Simulation summary

Within HSE06, MoP₂ (space group Cmc2₁, no. 36) is found to have an energy of formation of -0.62 eV/atom.
CNa₂O₃ (space group P2₁/m, no. 11) was studied in PBEsol, where its volume equals 12.3 Å³/atom. Experimentally, CNa2O3 (C2/m) has a volume of 11.56 Å³/atom (295 K, diffraction).
Pt₄Si₃Sr₂ (space group I4̄m2, no. 119) was studied in LDA (remark: doubtful: it includes the strain energy of another functional's geometry), where its energy of formation equals -0.88 eV/atom.
Within PBEsol, AsGa₆P₅ (space group C222, no. 21) (remark: doubtful) is found to have a mean electron mass of 0.39 m_e.